Simulation summary

According to r2SCAN+rVV10, Cr3O(SeO3)2F5 in P1, no. 1 has an average volume per atom of 12.6 Å^3/atom.

At the DFT-PBE level, LiAl2B2 in R-3m, no. 166 shows an average volume per atom of 12.2 Å^3/atom.

At the DFT-r2SCAN level, MnGeF6 in R-3 shows an average volume per atom of 12.7 Å^3/atom.

According to DFT-r2SCAN, K2CaAu3Bi3 in P63/mcm, no. 193 (spin-unpolarized) has an average volume per atom of 31.2 Å^3/atom.

At the r2SCAN+U+rVV10 level, Co3TeO6 (tricobalt tellurate) in R3, no. 146 shows an average volume per atom of 10.7 Å^3/atom. In experiments on Co3TeO6 (C2/c), the volume is 11.28 Å³/atom (292 K, diffraction).

According to DFT-r2SCAN, Sr3Co3O8 in P-3, no. 147 has an average volume per atom of 13.3 Å^3/atom.

According to DFT-r2SCAN, Ta3Os3BeSi2 in P-62m has an average volume per atom of 14.2 Å^3/atom.

At the r2SCAN+rVV10 level, chursinite (Hg3AsO4) shows an average volume per atom of 16.7 Å^3/atom. As measured, Hg3AsO4 (P21/c) has a volume of 16.99 Å³/atom (diffraction).

At the DFT-r2SCAN level, GdPt2Cd7 in Pmmm shows an average volume per atom of 23.1 Å^3/atom.

According to r2SCAN+rVV10, TlCu2PdO4 in I4/mmm, no. 139 has an average volume per atom of 12.8 Å^3/atom.

At the r2SCAN+U+rVV10 level, CoO2 (cobalt dioxide) in P-4m2, no. 115 shows an average volume per atom of 11.7 Å^3/atom. As measured, CoO2 (Cm) has a volume of 10.12 Å³/atom (diffraction).

According to DFT-r2SCAN, BeV2SiO8 in C2, no. 5 has an average volume per atom of 17.0 Å^3/atom.

At the DFT-PBE level, La2Lu2Hf3O12 in P-1, no. 2 shows an average volume per atom of 14.0 Å^3/atom.

According to r2SCAN+rVV10, KZnP in P63/mmc, no. 194 has an average volume per atom of 23.7 Å^3/atom. Experimentally, KZnP (P63/mmc) has a volume of 24.48 Å³/atom (diffraction).

According to rev-vdW-DF2, Ag3SI in R3 has an average volume per atom of 23.2 Å^3/atom. Experiment gives Ag3SI (R3) a volume of 23.27 Å³/atom (diffraction).

At the DFT-PBE level, GdScCu4 in Pmma, no. 51 shows an average volume per atom of 17.3 Å^3/atom.